Lattice constant a: calculated and measured

fluorite EuF2. Calculations give 5.788 Å with r2SCAN+D3, 5.859 Å with HSE06, 5.884 Å with revPBE+D3, 5.856 Å with PBE0 and 5.835 Å with LAK. Experiment gives 5.84 Å (CaF2 type), 5.8 Å (fluorite, 298 K) and 5.808 Å (fluorite type (C1)).

Li3GaN2 (Ia-3). Calculations give 9.559 Å with r2SCAN. Experiment gives 9.605 Å and 9.594 Å (E9_d).

Mn3GeC (I4/mcm). Calculations give 5.265 Å with PBE. Measurements give 5.38 Å (diffraction).

shandite Co3In2S2. Calculations give 5.237 Å with PBEsol. Measurements give 5.318 Å (295 K, powder neutron diffraction), 5.317 Å (diffraction), 5.32 Å (single crystal, single-crystal XRD) and 5.317 Å (powder XRD).

BiFeO3 (R3c). Calculations give 5.379 Å with LDA. Measurements give 5.58 Å (rhombohedral R3c perovskite, 298 K, hexagonal axes).

Cs2PtC2 (P-3m1). Calculations give 5.598 Å with PBEsol, 5.744 Å with PBE, 5.714 Å with HSE06 and 5.703 Å with r2SCAN. Experiment gives 5.63 Å (diffraction).

B1 NdS. Calculations give 5.783 Å with PBE and 5.674 Å with PBEsol. In the lab it is 5.694 Å (powder X-ray diffraction) and 5.69 Å.

Be4TeO7 (F-43m). Calculations give 7.605 Å with PBEsol, 7.659 Å with PBE and 7.582 Å with r2SCAN. In the lab it is 7.577 Å (diffraction).